Computed values

crystal, symmetry, system, observed, method, remark, result
CrB-type NiB, -, "(001)-oriented surface, 7.4 Å thin film", -, GGA-PBEsol, -, density of states within about 0.2 eV of the Fermi level 0.336 states/eV per atom
anatase-type ZrO2, I4_1/amd, "neutral zirconium-site vacancy (V_Zr), supercell of 30 atoms, under oxygen-rich conditions", -, revPBE, doubtful: it includes the strain energy of another functional's geometry, defect formation energy 6.73 eV
rhombohedral perovskite AlLaO3, -, -, "electronic permittivity = 4.51 (perovskite, single crystal, FTIR reflectivity with factorized TO-LO fit), refractive index = 2 (single crystal, at 611 nm)", GGA-PBE, -, mean electronic relative permittivity 4.703; long-wavelength refractive index (mean over directions) 2.169; birefringence (extraordinary less ordinary index) -0.021
Ti3CN2, Cmmm, -, -, PET-MAD-S 1.6 (machine-learned potential), without LO-TO splitting, top optical phonon 612 cm⁻¹